According to DFT-PBE, YRu2P2 (space group I4/mmm) has a density of 7.455 g/cm³, a mean distance to the nearest neighbour of 2.502 Å, a lattice constant a of 4.049 Å, a lattice constant c of 9.593 Å and a mean distance from the Ru site to its 4 nearest neighbours of 2.352 Å.
At the DFT-PBE level, LaLuAl₂O₆ (space group R32, no. 155) shows a density of 7.228 g/cm³, a mean distance to the nearest neighbour of 1.991 Å, a lattice constant a of 5.338 Å and a lattice constant c of 12.96 Å.
According to PBE+D3(BJ), HfZrSi2O8 (space group Pmm2) has a density of 5.688 g/cm³, a mean distance to the nearest neighbour of 1.866 Å, a lattice constant a of 3.012 Å, a lattice constant b of 3.629 Å, a lattice constant c of 12.12 Å and a mean distance from the Si site to its 4 nearest neighbours of 1.813 Å.
At the PBE+D3(BJ) level, Hf₂SSe₃ (space group P-3m1, no. 164) (12% unlike-species pairs, P-3m1 ordering) shows a density of 7.366 g/cm³, a mean distance to the nearest neighbour of 2.637 Å, a lattice constant a of 3.689 Å and a lattice constant c of 23.95 Å.
According to DFT-PBEsol, In₂GaAlSe₆ (space group P-6m2, no. 187) has a density of 5.472 g/cm³, a mean distance to the nearest neighbour of 2.565 Å, a lattice constant a of 4.170 Å, a lattice constant c of 16.12 Å and a mean distance from the Se site to its first shell of neighbours of 2.602 Å.
At the DFT-PBE level, NaLiSO₄ (lithium sodium sulfate) (space group P6₃, no. 173) shows a density of 2.225 g/cm³, a mean distance to the nearest neighbour of 1.685 Å, a lattice constant a of 5.064 Å, a lattice constant c of 8.469 Å and a mean distance from the Na site to its 9 nearest neighbours of 2.849 Å. As measured, NaLiSO4 (hexagonal, P31c) has a density of 2.54 g/cm³.
According to DFT-PBEsol, FeMn3Si4 (space group R3) has a density of 6.264 g/cm³, a mean distance to the nearest neighbour of 2.257 Å, a lattice constant a of 6.306 Å, a lattice constant c of 7.691 Å and a mean distance from the Mn site to its 13 nearest neighbours of 2.547 Å.
At the DFT-PBE level, rutile TiO2 (space group P42/mnm) shows a density of 4.149 g/cm³, a mean distance to the nearest neighbour of 1.959 Å, a lattice constant a of 4.644 Å, a lattice constant c of 2.964 Å and a mean distance from the Ti site to its 6 nearest neighbours of 1.974 Å. In the lab, it shows a density of 4.2 g/cm³ (rutile, specific gravity) and a = 4.59, c = 2.96 Å (powder, X-ray diffraction).
At the DFT-PBEsol level, Al₄Sb₃As (space group P-43m, no. 215) shows a density of 4.139 g/cm³, a mean distance to the nearest neighbour of 2.564 Å, a lattice constant a of 6.036 Å and a mean distance from the Sb site to its 4 nearest neighbours of 2.649 Å.
At the DFT-PBEsol level, Au₂NiSn (space group Fm-3m, no. 225) shows a density of 14.38 g/cm³, a mean distance to the nearest neighbour of 2.777 Å, a lattice constant a of 6.414 Å and a mean distance from the Au site to its 8 nearest neighbours of 2.777 Å.
At the rev-vdW-DF2 level, VBiCl (space group P3m1, no. 156) shows a density of 7.256 g/cm³, a mean distance to the nearest neighbour of 2.562 Å, a lattice constant a of 3.316 Å, a lattice constant c of 7.099 Å and a mean distance from the V site to its 3 nearest neighbours of 2.393 Å.
At the DFT-PBEsol level, BaCO3 (space group C2/m) shows a density of 4.205 g/cm³, a mean distance to the nearest neighbour of 1.572 Å, a lattice constant a of 7.369 Å, a lattice constant b of 5.275 Å, a lattice constant c of 8.754 Å and a β of the conventional cell of 113.7 °. When BaCO3 (witherite, Pnma) is measured, the density is 4.3 g/cm³.